Cs₉Ni₈O₁₇ (#1)
functional: r2SCAN
enthalpy of formation: -1.27 eV/atom

SbTeI (C2/m)
functional: r²SCAN+D3
enthalpy of formation: -0.26 eV/atom
observed: formation enthalpy -55.9 kJ/mol, or -0.193 eV per atom (at 298 K, by electromotive force measurements)

V3Re4B3 (P63mc)
functional: r2SCAN
enthalpy of formation: -0.46 eV/atom

USbN (#139)
functional: r²SCAN+rVV10
enthalpy of formation: -1.17 eV/atom

ZrTe₅ (#63)
functional: r²SCAN+rVV10
enthalpy of formation: -0.57 eV/atom

KNaGeF6 (P4/nmm)
functional: r2SCAN
enthalpy of formation: -2.96 eV/atom

Sm₂Te₂S (#72)
functional: PBE
enthalpy of formation: -1.61 eV/atom

Ta₅VP₂ (#5)
functional: r2SCAN
enthalpy of formation: -0.61 eV/atom

Sc₂FeSi₂ (#12), no spin
functional: r2SCAN
enthalpy of formation: -0.70 eV/atom

NdFeGe3 (I4mm)
functional: r2SCAN
enthalpy of formation: -0.40 eV/atom

KLaTcO₄ (#129)
functional: r²SCAN+rVV10
enthalpy of formation: -2.50 eV/atom

Co3Ni3Pt2 (R-3m)
functional: PBE
enthalpy of formation: -0.06 eV/atom

La2YScO6 (P21/c)
functional: PBE
enthalpy of formation: -3.48 eV/atom

VOF (#31)
functional: r²SCANh
enthalpy of formation: -3.14 eV/atom

Rh₃Pd₂In₆ (#123)
functional: PBE
enthalpy of formation: -0.40 eV/atom

ilmenite-type MgSnO₃
functional: r²SCAN+rVV10
enthalpy of formation: -2.38 eV/atom

Zr₃Ni₂S₂ (#166)
functional: r2SCAN
enthalpy of formation: -1.02 eV/atom

BaPbMgF₆ (#107)
functional: r2SCAN
enthalpy of formation: -3.54 eV/atom

V2WI12 (P-31m)
functional: r²SCAN+rVV10
enthalpy of formation: -0.42 eV/atom

CaLaMgAg (#216)
functional: r2SCAN
enthalpy of formation: -0.16 eV/atom

InIrS₃ (#33)
functional: r2SCAN
enthalpy of formation: -0.55 eV/atom

RbCdTl2P3 (P42/mmc)
functional: r2SCAN
enthalpy of formation: -0.11 eV/atom

KYBe₄N₄ (#140)
functional: r²SCAN+rVV10
enthalpy of formation: -1.20 eV/atom

NbMo₂B₆ (#191)
functional: r2SCAN
enthalpy of formation: -0.43 eV/atom